First-principles data

[DFT (r2SCAN)] (010) InAlB2Sb4 surface (space group Cm), d_slab = 10.1 Å (remark: doubtful: it includes the strain energy of another functional's geometry): surface energy σ = 0.35 J m⁻²
[MS2] AlGaPAs (space group Pmc21), (010) surface, 6.8 Å film: IP = 5.41 eV
[DFT-PBEsol] ordered NiGe0.25Si0.75 (space group Pm): density of states N(E) averaged over approximately EF ± 0.4 eV = 0.281 states/eV per atom
[DFT-PBE] ScZnInO4 (space group R3m), neutral antisite scandium on the indium sublattice (ScIn), supercell size: 28 atoms: mean radial displacement of the defect's first coordination shell (positive outward) = -0.050 Å, maximum host-atom displacement Δr_max = 0.058 Å
[DFT (LDA)] In2GaAlSb4 (space group P3m1), (11-20) surface, 11.2 Å film: EA = 3.93 eV
[DFT-PBEsol] Y2Sc3AlN6 (space group Cm), neutral nitrogen-site vacancy (VN) (next to 1 Al), 36-atom supercell, elemental reference states: energy of formation = 3.58 eV
[DFT-PBE] (0001) GaAlO3 surface (space group R-3), d_slab = 17.7 Å: IP = 6.58 eV
[rev-vdW-DF2] baddeleyite-type titanium dioxide: computed energy gap = 2.22 eV; vs lab value: TiO2 (anatase, I41/amd): band gap 3.2 eV (bulk value)
[DFT (r2SCAN)] LaLu5Sc2O12 (space group Cm): mass density = 8.024 g/cm³, mean nearest-neighbor separation = 2.130 Å, lattice parameter a = 11.01 Å, unit-cell edge length b = 8.799 Å, lattice parameter c = 5.538 Å, conventional unit cell angle β = 90.08 °
[PBE+D3(BJ)] HfZrN2Cl2 (space group R3m), neutral zirconium-site vacancy (VZr), supercell size: 24 atoms: mean radial displacement of the defect's first coordination shell (positive outward) = 0.122 Å, maximum host-atom displacement Δr_max = 0.147 Å
[hybrid DFT (HSE06)] InI (space group Cmcm), (001) surface, 7.0 Å film: computed Eg^dir = 2.337 eV
[PET-OMat-S (machine-learned potential)] Ni2Cu (space group I4/mmm): volume = 11.1 Å3/atom
[HSE06@PBE] ordered W0.5Mo0.5S2 (space group Cm), ultrathin sheet, 2-layer: computed energy gap = 1.78 eV; vs lab value: W0.5Mo0.5S2 (alloy, P63/mmc): optical gap 1.87 eV (1 layer, reflectance contrast at room temperature)
[PET-OMAD-S (machine-learned potential)] zirconium monotelluride (space group P-6m2): formation energy per atom = -0.99 eV atom⁻¹
[DFT (r2SCAN)] SrPtAs (space group P6_3/mmc) (remark: doubtful): density of states N(E) averaged over approximately EF ± 0.4 eV = 0.450 states/eV per atom
[hybrid DFT (HSE06)] lead fluoride (space group Fm-3m): computed largest gap near EF = 5.787 eV, computed HOMO-LUMO gap = 5.787 eV; vs lab value: band gap 5.84 eV (298 K, reflectance)
[SevenNet-0 (machine-learned potential)] Hf4C3N (space group Pm-3m): Debye temperature from elastic wave velocities = 478.9 K
[DFT-PBE] YLuNb2O8 (space group P1): average distance from Lu to its 7 nearest neighbors = 2.269 Å
[DFT (r2SCAN)] (010) Ta2WMo2 surface (space group Fmmm), d_slab = 6.9 Å: density of states N(E) averaged over approximately EF ± 0.2 eV = 0.941 states/eV per atom
[DFT-PBEsol] ordered Sc0.75Al0.25N (space group Pmmm), neutral antisite scandium on the aluminum sublattice (ScAl), biaxially strained by +0.75% in the (100) plane ({110} in cubic notation), cell of 32 atoms, elemental reference states: energy of formation = -1.92 eV
[DFT-PBEsol] Ti2N2O (space group Cmc2_1): volume = 16.3 Å3/atom
[PW91] Cu3Ga (space group P6_3/mmc): density of states N(E) averaged over approximately EF ± 0.2 eV = 0.295 states/eV per atom
[rev-vdW-DF2] I-copper tungsten sulfide, ultrathin sheet, 2-layer: IP = 5.87 eV
[DFT-PBEsol] (110) theta-alumina surface (space group C2/m), d_slab = 5.7 Å: IP = 7.32 eV